compound, symmetry, case, method, remark, result, measured
In4Ga3As7, R3m, -, DFT-PBE, -, formation enthalpy -0.26 eV per atom, -
hexagonal ordered Hf0.5Ti0.5O2, "P6_3, #173", -, GW (G0W0@PBE), -, computed minimum direct band gap 6.333 eV, -
CaF2, Fm-3m, +1% uniaxial strain along [001], PBE+D3(BJ), without LO-TO splitting, ω_max(Γ) 319 1/cm, "unstrained CaF2 (fluorite, Fm-3m): highest zone-centre phonon 323 cm⁻¹ (single crystal, 300 K, Raman spectroscopy)"
wurtzite InSb, "P6_3mc, #186", +1.5% uniaxial strain along [1-100], PET-OMAD-S (machine-learned potential), -, mean atomic volume 34.8 Å³ per atom, unstrained InSb (F-43m): volume 33.85 Å³/atom (diffraction)
orthorhombic Zr2NiAuIn, "Cmmm, #65", -, PET-OMat-S (machine-learned potential), -, lowest optical phonon frequency at Γ (imaginary shown as negative) 68.82 1/cm, -
trigonal CdMnTe2, "P-3m1, #164", -3% uniaxial strain along [0001], DFT (LDA), doubtful, electronic DOS in a window of about ±0.2 eV centered on the Fermi energy 0.756 states/eV per atom, -
rhombohedral AuInO2, "R-3m, #166", "-3% uniaxial strain along [11-20], other dimensions held", SCAN, -, electronic DOS in a window of about ±0.2 eV centered on the Fermi energy 0.077 states/eV per atom, -
trigonal AgCuSnBi, "P3m1, #156", -, PET-OMat-S (machine-learned potential), -, lowest optical phonon frequency at Γ (imaginary shown as negative) 66.85 1/cm, -